Calculated properties

Calculations on the MgCdSSe(11-20) surface (R3m, No. 160) (6.2 Å slab) with PBE+D4 yield a calculated E_gap of 2.3 eV. With mBJ, we obtain for Sr4MgZnB4O12 (C2/m, No. 12) a calculated E_gap of 6.2 eV. Calculations on clinopyroxene MgGeO3 (C2/c) with DFT (r2SCAN) yield a calculated E_gap of 3.3 eV. When MgGeO3 (Pbca) is measured, the optical gap is 5.68 eV (polycrystal, 295 K, diffuse reflectance). Calculations on KZnSb (P-6m2, No. 187) with DFT-PBE yield a calculated E_gap of 0.3 eV. With PBE+D4, we obtain for the BaCd2Sb2(11-20) surface (P-3m1, No. 164) (7.3 Å slab) a calculated E_gap of 0.5 eV. With rev-vdW-DF2, we obtain for an isolated sheet of orthorhombic germanium monosulfide (3-layer-thick film) a calculated E_gap of 1.3 eV. Measurements on GeS (Pnma) find a band gap of 1.6 eV (nanostructure, 60 layers, absorption edge). With AM05, we obtain for Cd2SnSiO6 (R3, No. 146) a calculated E_gap of 0.7 eV. Calculations on TiRu3O8 (Immm, No. 71) with DFT-PBE yield a calculated E_gap of 0.0 eV. With DFT-PBEsol, we obtain for a slab cut parallel to the (11-20) plane of titanium monosulfide (TiS) (about 11 Å thick, with oxygen in place of the outermost sulfur) a calculated E_gap of 0.0 eV. With rSCAN, we obtain for cesium nickel chloride (CsNiCl3) (P6_3/mmc, No. 194) a calculated E_gap of 2.2 eV. Measurements on it find an optical gap of 3.51 eV (powder, diffuse reflectance). Calculations on the MnFeNi2(110) surface (Pmmm, No. 47) (6.0 Å slab) with DFT-PBEsol (remark: not the ground state) yield a calculated E_gap of 0.0 eV. Calculations on the (100) surface of Pd4ZnAl (Pmn21) (6.1 Å film) with DFT-PBEsol yield a calculated E_gap of 0.0 eV. Calculations on Sn3GeTe4 (Pm-3m, No. 221) with DFT-PBEsol yield a calculated E_gap of 0.0 eV. With DFT (LDA), we obtain for the Sr2Ca2SiGe(100) surface (Pmn2_1, No. 31) (4.9 Å slab) a calculated E_gap of 0.0 eV. With PBE+D3, we obtain for Zn3HgS4 (P-43m) a calculated E_gap of 1.3 eV. Calculations on HfPt2Se2S3Te (Cm, No. 8) with r²SCAN+D3(BJ) yield a calculated E_gap of 0.0 eV. With rev-vdW-DF2, we obtain for an isolated sheet of SnGeSSe (Pmc2_1, No. 26) (1-layer slab) a calculated E_gap of 1.1 eV. Calculations on Mg3SiGe2N3P3 (P31m, No. 157) with HSE06@PBE yield a calculated E_gap of 2.3 eV. With DFT-PBEsol, we obtain for the (010) surface plane of hafnium silicate (HfSiO4) (Cmmm, No. 65) (9.8 Å slab) a calculated E_gap of 1.0 eV. In experiments on bulk HfSiO4 (amorphous), the band gap is 6.0 eV. Calculations on hafnium germanate (HfGeO4) (Cmmm, No. 65) with HSEsol yield a calculated E_gap of 3.1 eV. Calculations on the (100) surface plane of silica (SiO2) (Pna2_1, No. 33) (10.2 Å slab) with DFT (LDA) yield a calculated E_gap of 2.2 eV. Experiment gives bulk SiO2 (phase not stated) a band gap of 9.0 eV (indirect). With DFT (LDA), we obtain for the Pt2GeSi(010) surface (P2_1/m, No. 11) (3.7 Å slab) a calculated E_gap of 0.0 eV. Calculations on the LiCrSSe(11-20) surface (R3m, No. 160) (7.2 Å slab) with vdW-DF-cx yield a calculated E_gap of 0.0 eV. Calculations on the NiFe(11-20) surface (P-6m2, No. 187) (3.7 Å slab) with DFT-PBEsol yield a calculated E_gap of 0.0 eV.